Simulation summary

MgLa2 in I4/mmm by r²SCAN+rVV10 -> density of states within about 0.2 eV of the Fermi level 1.095 states/eV per atom, mean Fermi velocity 3.524 10⁵ m/s
CV2 in P-3m1, (11-20) biaxial strain, ε = -1% by v2-sregTM (remark: doubtful: the average over energy may be far from the value at the Fermi level itself, and can even change the other way) -> density of states within about 0.2 eV of the Fermi level 0.453 states/eV per atom
Nb5W4 in I4/mmm by LAK -> density of states within about 0.2 eV of the Fermi level 0.787 states/eV per atom
Sn3Ge3Si2 in R3m by hybrid DFT (HSE06) -> density of states within about 0.2 eV of the Fermi level 0.088 states/eV per atom
ordered Ta0.25Nb0.75B in Pm-3m, uniaxial [110] strain of +1.6% by DFT (r2SCAN) -> density of states within about 0.2 eV of the Fermi level 0.212 states/eV per atom, energy relative to the unstrained cell 3.449 meV/atom, uniaxial stress, positive in tension 5.588 GPa
Cs2CrBr6 in Fm-3m, +3% strain along the [110] axis, no transverse cell relaxation by MS-B86bl -> density of states within about 0.2 eV of the Fermi level 1.713 states/eV per atom, spin polarisation near the Fermi level 52.41 %, largest spin moment on one atom 2.819 μB
NiS2 in P-3m1 by BEEF-vdW -> density of states within about 0.2 eV of the Fermi level 0.433 states/eV per atom, mean Fermi velocity 3.603 10⁵ m/s, shear modulus (Hill average) 23.59 GPa, Young's modulus (Hill average) 60.05 GPa, elastic constant C11 168.9 GPa, elastic constant C12 55.55 GPa
PbZn4Se5 in I4/mmm by DFT (PBEsol) -> density of states within about 0.2 eV of the Fermi level 0.178 states/eV per atom
ReMoPAs3 in Cm by TASK -> density of states within about 0.2 eV of the Fermi level 0.407 states/eV per atom
NbPb2S5Se in P3m1 by hybrid DFT (HSE06) -> density of states within about 0.2 eV of the Fermi level 0.209 states/eV per atom
HfZrS3Te in P3m1 by rev-vdW-DF2 -> density of states within about 0.2 eV of the Fermi level 0.270 states/eV per atom
YNiGe2 in Cmcm, (010) biaxial strain, ε = +1% by DFT (PBEsol) -> density of states within about 0.2 eV of the Fermi level 0.402 states/eV per atom, energy relative to the unstrained cell 1.067 meV/atom, mean in-plane stress, positive in tension 1.113 GPa
Na2CuBr4 in Cmmm by DFT (PBEsol) -> density of states within about 0.2 eV of the Fermi level 0.580 states/eV per atom, spin polarisation near the Fermi level -89.73 %, largest spin moment on one atom 0.467 μB
hexagonal C40 TiSi2, +1.5% strain along the [1-100] axis, no transverse cell relaxation by DFT (r2SCAN) -> density of states within about 0.2 eV of the Fermi level 0.375 states/eV per atom, energy relative to the unstrained cell 3.207 meV/atom, uniaxial stress, positive in tension 4.732 GPa
UPt in Cmcm, (001) biaxial strain, ε = +1.2% by DFT (PBEsol) -> density of states within about 0.2 eV of the Fermi level 2.163 states/eV per atom, mean Fermi velocity 1.383 10⁵ m/s, spin polarisation near the Fermi level 38.57 %, energy relative to the unstrained cell 3.554 meV/atom, mean in-plane stress, positive in tension 2.490 GPa
NbPt in Pm-3m by WC -> density of states within about 0.2 eV of the Fermi level 1.491 states/eV per atom, mean Fermi velocity 4.491 10⁵ m/s
Ti2Co in I4/mmm, +1.2% uniaxial strain along [110] by DFT (PBEsol) -> density of states within about 0.2 eV of the Fermi level 0.894 states/eV per atom, mean Fermi velocity 2.755 10⁵ m/s, spin polarisation near the Fermi level 4.93 %, largest spin moment on one atom 0.319 μB, energy relative to the unstrained cell 1.041 meV/atom, uniaxial stress, positive in tension 2.033 GPa
CoPd5Si3 in I-4m2 by HISS -> density of states within about 0.2 eV of the Fermi level 0.191 states/eV per atom
AuAlTeSe in P4mm by DFT (PBEsol) -> density of states within about 0.2 eV of the Fermi level 0.241 states/eV per atom
BaYMn4P4 in P4/mmm, at 6 GPa by rMS-RPBEl -> density of states within about 0.2 eV of the Fermi level 0.315 states/eV per atom, spin polarisation near the Fermi level -6.13 %, largest spin moment on one atom 1.830 μB
Ta2VWN4 in P3m1, (0001) biaxial strain, ε_∥ = -3.6%, ε_⊥ = 0 by DFT (PBEsol) -> density of states within about 0.2 eV of the Fermi level 0.221 states/eV per atom, energy relative to the unstrained cell 76.44 meV/atom, mean in-plane stress, positive in tension -36.95 GPa
Zr2NiAsP in P6_3/mmc by DFT (r2SCAN) -> density of states within about 0.2 eV of the Fermi level 0.189 states/eV per atom
Nb8Cr in I4/mmm by DFT (PBEsol) -> density of states within about 0.2 eV of the Fermi level 1.325 states/eV per atom
WNi2Ga in P4/mmm by MS0 -> density of states within about 0.2 eV of the Fermi level 0.810 states/eV per atom, mean Fermi velocity 4.059 10⁵ m/s
MgTiAg4 in Cmmm by hybrid DFT (HSE06) -> density of states within about 0.2 eV of the Fermi level 0.329 states/eV per atom, shear modulus (Hill average) 34.10 GPa, Young's modulus (Hill average) 91.69 GPa, Poisson's ratio (Hill average) 0.344, longitudinal speed of sound in a polycrystal 4.220 km/s, transverse speed of sound in a polycrystal 2.056 km/s
Ta2Ag3 in I4/mmm, on the lattice of Ta2Cu3 by OFR2 -> density of states within about 0.2 eV of the Fermi level 0.631 states/eV per atom
NbRu4Al3 in P4/mmm by AM05 -> density of states within about 0.2 eV of the Fermi level 0.551 states/eV per atom
PtNiAl2 in Fm-3m by DFT-LDA -> density of states within about 0.2 eV of the Fermi level 0.374 states/eV per atom, mean Fermi velocity 8.156 10⁵ m/s, shear modulus (Hill average) 55.66 GPa, Young's modulus (Hill average) 153.2 GPa, elastic constant C11 230.9 GPa, elastic constant C12 194.6 GPa
delafossite PdCoO2, shear strain of +3% between the [1-100] and [0001] directions by r²SCAN+rVV10 -> density of states within about 0.2 eV of the Fermi level 0.119 states/eV per atom, energy relative to the unstrained cell 1.714 meV/atom, shear stress 1.813 GPa
FeB in Cmcm, uniaxial [010] strain of +1.5% by DFT (PBEsol) -> density of states within about 0.2 eV of the Fermi level 0.807 states/eV per atom, mean Fermi velocity 2.569 10⁵ m/s, spin polarisation near the Fermi level -49.75 %, largest spin moment on one atom 1.237 μB, magnetocrystalline anisotropy (positive for an easy axis) 0.027 meV/atom, magnetocrystalline anisotropy per volume (positive for an easy axis) 0.561 MJ/m³ [measured: unstrained FeB (Pnma): ordered moment = 1.1 μB (for Fe, 4 K, magnetisation), magnetic anisotropy constant = 0.4 MJ/m³ (an effective constant for the orthorhombic crystal, at room temperature)]
V4AlSn in I422, fixed Ta4AlSn cell by MS1 -> density of states within about 0.2 eV of the Fermi level 1.016 states/eV per atom
In4NAs3 in P3m1, +1% uniaxial strain along [0001] by r²SCAN+rVV10 -> density of states within about 0.2 eV of the Fermi level 0.082 states/eV per atom, energy relative to the unstrained cell 0.845 meV/atom, uniaxial stress, positive in tension 1.111 GPa